* Co$_{2}$ZrSnH$_{6}$ (space group Amm2), NSP calculation: r2SCAN meta-GGA calculated VBM–CBM gap 0.00 eV
* RbInS$_{2}$ (space group I4/mcm): WC hole effective mass (harmonic mean over directions) 0.726 m0
* Ca$_{2}$ZrTiO$_{6}$ (space group P4/mmm): r2SCAN meta-GGA (remark: doubtful) hole effective mass (harmonic mean over directions) 1.494 m0
* SnGe$_{7}$Si$_{4}$ (space group Cm), ε$_{biax}$ = -2.25% in the (010) plane: GGA-PBE V/N 22.8 Å3/atom
* Zn$_{4}$SeTe$_{3}$ (space group P$\bar{4}$m2): Stillinger-Weber (force field) V/N 26.9 Å3/atom
* InS (space group R3m): HSEsol calculated smallest direct gap 1.357 eV [measured: InS (Pnnm): smallest direct gap = 2.44 eV (single crystal, 300 K, optical measurements)]
* MgAl$_{2}$ (space group P$\bar{3}$m1): GGA-PBEsol lowest zone-center optical phonon frequency (negative if imaginary) 127.7 1/cm
* 1T-SnSe$_{2}$, +1.5% uniaxial deformation along [11$\bar{2}$0]: DFT-LDA E$_{strain}$ 1.504 meV per atom, σ (uniaxial, tension positive) 1.292 GPa